First-principles data

* MgPbO2 (space group P4/nmm), -0.8% uniaxial strain along [001]: LDA calculated band gap 1.68 eV
* InAlPSb (space group No. 160): PBE0 calculated band gap 1.24 eV
* SiGeO4 (space group No. 65): HSE06 calculated band gap 4.70 eV
* MgCdZn2S4 (magnesium cadmium zinc sulfide) (space group No. 156), -2% (0001) biaxial strain: PBEsol+D3(BJ) calculated band gap 1.51 eV
* InGa3As2Sb2 (space group P3m1), +2.4% biaxial strain in the (0001) plane, other dimensions held: HSEsol calculated band gap 0.00 eV
* CuO, sheet, on the lattice of SnO: MS2 calculated band gap 0.00 eV
* Zr-Pt-Zn compound Zr2PtZn (space group No. 99): PBE calculated band gap 0.00 eV
* LaYAl2O6 (space group R32), -2.4% biaxial strain in the (0001) plane: HSE06@PBE calculated band gap 6.44 eV
* In4P2AsSb (space group P-42m): PBE+D3(BJ) calculated band gap 0.00 eV
* cubic BaTiO3, under uniaxial strain of -0.5% in the [110] direction: PBEsol calculated band gap 1.77 eV; vs experiment: unstrained BaTiO3 (Pm-3m): band gap = 3.41 eV (thermal gap from high-temperature equilibrium conductivity (above 600 C), conductivity minimum vs PO2)
* SnC (tin carbide) (space group No. 186), under uniaxial strain of +1.5% in the [1-100] direction: PBEsol calculated band gap 0.80 eV
* SrO (strontium oxide) (space group No. 129): HSE06 calculated band gap 4.93 eV; vs experiment: SrO (Fm-3m): band gap = 5.8 eV
* Mg5Zn3Se6Te2 (space group No. 1), 50% unlike-species pairs, P1 ordering: PBE0@PBE calculated band gap 3.17 eV
* Co3Sn3Si (cobalt tin silicide) (space group No. 8): PBEsol calculated band gap 0.00 eV
* WMoS2Se2 (space group No. 156), -1.2% (0001) biaxial strain: optB88-vdW (remark: doubtful: the gap is so narrow that the bands may be crossed or inverted) calculated band gap 0.14 eV; vs experiment: WMoS2Se2 (alloy, P63/mmc): optical gap = 1.74 eV (nanostructure, UV-Vis absorbance)
* BaMoP2O8 (space group No. 12), +1% (001) biaxial strain: LDA calculated band gap 0.00 eV